DFT results

With PBE0@PBE, we obtain for Cd2MgZnS4 (space group P222_1) a computed bandgap energy of 3.60 eV.

As measured, WSSe (P3m1) has an optical gap of 1.89 eV (film, 1 layer, 4 K, reflectance contrast and photoluminescence). Calculations on WSSe (space group P-6m2) (+4.5% biaxial strain in the (0001) plane, other dimensions held) with PBE0@PBE yield a computed bandgap energy of 1.22 eV.

Calculations on SrMgOsO4 (space group I4mm) with PBEsol yield a computed bandgap energy of 0.00 eV.

Experiment gives KCdCO3F (P-6m2) an optical gap of 5.46 eV (powder, UV-vis diffuse reflectance). Calculations on KCdCO3F (space group P-6m2) with HSE06 yield a computed bandgap energy of 3.55 eV.

Calculations on InBAlAs3 (space group Imm2) with HSE06 yield a computed bandgap energy of 0.90 eV.

Calculations on BaCrSb2 (space group I4/mmm) (+1.5% uniaxial strain along [001]) with r²SCAN yield a computed bandgap energy of 0.00 eV.

With LDA, we obtain for Sn2AsBr (space group Amm2) (+3% uniaxial strain along [100]) a computed bandgap energy of 0.00 eV.

With HSE06@PBE, we obtain for Ge3ZrO8 (space group P-4m2) a computed bandgap energy of 3.10 eV.

Calculations on W3MoO12 (space group Cm) (+2.4% uniaxial strain along [100]) with HSE06@PBE yield a computed bandgap energy of 3.18 eV.

Experiment gives BaTiO3 (Pm-3m) a band gap of 3.41 eV (thermal gap from high-temperature equilibrium conductivity (above 600 C), conductivity minimum vs PO2). Calculations on cubic BaTiO3 (space group Pm-3m) (started as Pmmm) with PBEsol yield a computed bandgap energy of 1.82 eV.

With PBE, we obtain for Ge3Si3N8 (space group Cc) (+2% biaxial strain in the (100) plane) a computed bandgap energy of 2.89 eV.

With HSE06, we obtain for TaMo2ReS8 (space group Pmm2) (-1.5% biaxial strain in the (010) plane) a computed bandgap energy of 1.29 eV.

Calculations on Ni4AgCuIn2 (space group Pm) with r²SCAN yield a computed bandgap energy of 0.00 eV.

Calculations on Si2GeSn (space group P3m1) (+3% biaxial strain in the (0001) plane) with PBE yield a computed bandgap energy of 0.00 eV.

Experiment gives (In0.25Ga0.75)2O3 (alloy) a band gap of 4.55 eV (PLD film). With HSE06@PBE, we obtain for InGa3O6 (space group Cm) (+1% biaxial strain in the (010) plane) a computed bandgap energy of 3.18 eV.

With PBE, we obtain for D019 Ti3Sn (+4.5% shear strain between [11-20] and [0001]) a computed bandgap energy of 0.00 eV.